Gd2LuMg2Si3O11N [I-4, no. 82] was studied in an estimate of Ce³⁺'s light (PBEsol ΔSCF and a learned potential's force constants), where its estimated Stokes shift of the Ce³⁺ emission equals 0.35 eV and its estimated FWHM of each of the two Ce³⁺ emission bands at 300 K equals 260 meV.